Calculated properties

A neutral O vacancy defect (site 7 of 8) in SiO2 (silica) (space group P1, triclinic) (24-atom cell, Si-rich) was studied in PET-OMat-S (machine-learned potential), where its E_form equals 1.34 eV.

A (110) slab of ordered Cs0.5Rb0.5Cl (space group P4/mmm, tetragonal) (6.7 Å film) was studied in PBEsol, where its γ_surf equals 0.10 J/m2.

Within PBE, TaNb2C3 (space group I4/mmm, tetragonal) is found to have a DOS near EF (about ±0.4 eV) of 0.332 states/eV per atom.

As measured, Sn3N4 (γ, spinel, Fd-3m) has a band gap of 1.55 eV. Within HSE06, beta-Sn3N4 (space group P63/m) is found to have a calculated band gap Eg of 1.19 eV.

Within LDA, Na2TaNbS6 (space group R3, rhombohedral) is found to have a mh* (harmonic average over directions) of 0.846 m0.

Within PBEsol, an Al atom occupying a Cd lattice site in ordered Cd0.5Zn0.5O (space group R3m, rhombohedral) (1 in 7) is found to have an a-axis length of 3.344 Å, a lattice constant c of 16.61 Å, an average nearest-neighbor distance at the 4-coordinate dopant site of 1.789 Å and a volume change per atom of -2.795 %.

Within PBEsol, a (100) slab of Zn5S2Se2Te (space group Imm2, orthorhombic) (8.0 Å film) is found to have an IP of 5.24 eV.

Within PET-MAD-S 1.6 (machine-learned potential), TaNb2N3 (space group P-62m, hexagonal) is found to have an atomic volume of 10.9 Å3/atom.

In experiments on Ca (Fm-3m), a = 5.56 Å (α, fcc, 298 K) and the density is 1.55 g/cm³ (α, 300 K). Within PBEsol, fcc calcium is found to have an a-axis length of 5.439 Å, a ρ of 1.654 g/cm^3, an average nearest-neighbor distance of 3.846 Å and a closest atom–atom distance of 3.846 Å.

As measured, HfRu (Pm-3m) has a = 3.225 Å (diffraction). B2 HfRu (space group Pm-3m, cubic) was studied in PBE, where its a-axis length equals 3.241 Å, its ρ equals 13.63 g/cm^3, its average nearest-neighbor distance equals 2.807 Å and its closest atom–atom distance equals 2.807 Å.

A sheet of MgSn2GeO4 (space group Pm) (2 layers) was studied in rVV10, where its cleavage energy equals 0.46 J/m2.

A (11-20) slab of In5N2P3 (space group R3m, rhombohedral) (5.8 Å film) was studied in PBEsol, where its calculated band gap Eg equals 0.52 eV.

The (010) surface of orthorhombic NiGe (space group Pnma) (6.9 Å film) was studied in PBE, where its DOS near EF (about ±0.4 eV) equals 0.521 states/eV per atom.

A (001) slab of HfWO4 (space group P2_1, monoclinic) (10.3 Å film) was studied in PBEsol, where its calculated band gap Eg equals 0.00 eV.

Within PBEsol, the (100) surface of AgAuSn (space group I4mm) (5.5 Å film) is found to have a γ_surf of 0.84 J/m2.

A neutral Ge vacancy defect (site 6 of 6) in Ge5Si (space group R3, rhombohedral) (24-atom cell) was studied in PBE, where its mean radial displacement of the defect's first coordination shell (positive outward) equals -0.335 Å and its largest host-atom relaxation distance equals 0.348 Å.